1. AlPaPt2 (P63/mmc, no. 194): DFT (r2SCAN) bulk modulus K 180 GPa
2. Al2GeLa2 (Cmcm, no. 63): DFT (r2SCAN) shear modulus 46 GPa, Young's modulus (Y) 112 GPa
3. CrGdO6Te (P-31c, no. 163): r²SCAN+U calculated density 6.35 g cm⁻³, energy above the convex hull of competing phases -16 meV/atom
4. Ba3In4Ir4 (I-43m, no. 217), compare: mixture: RPBE against the same mixture relaxed again ΔE_RPBE vs. competing-phase mixture 41 meV/atom
5. Na2S3Zn2 (P21/c, no. 14): hybrid DFT (HSE06) calculated direct gap E_g^dir 3.29 eV [lab value: Na2S3Zn2 (C2/c): band gap 3.6 eV (powder, diffuse reflectance)]
6. BGa3N20O56 (I-4, no. 82): HSE06+D3 calculated bandgap energy 3.85 eV
7. ilmenite-type MgGeO3 (R-3), ion: O, by: vacancy, directions: 3: r²SCAN (on a learned potential's structures, which DFT didn't relax again where its forces were small, with any size correction from that potential's own relaxations) oxygen vacancy migration energy for three-dimensional diffusion 1.94 eV
8. Bi6CaO20P4 (P-1, no. 2): the study of doping limits (r²SCAN, against HSE06's band edges) n-type doping limit below the CBM 1.41 eV, E_pin(p-type) − E_VBM 1.88 eV
9. Mg2MoO4 (Pbca, no. 61): r²SCAN+U, Reuss's bound at 300 K Reuss bound on the bulk modulus at room temperature calculated with r²SCAN+U 161.3 GPa
10. HgLi4Mg (P21/m, no. 11), (010) slab: DFT (r2SCAN) surface energy 0.67 J/m^2
11. wurtsalt N2ZnZr: HSE06+D3 calculated bandgap energy 3.28 eV
12. Pt7Sn8TcS8 (P1): r²SCANh largest site-resolved magnetic moment 1.88 Bohr magnetons, saturation magnetisation μ_0M_s 0.00 T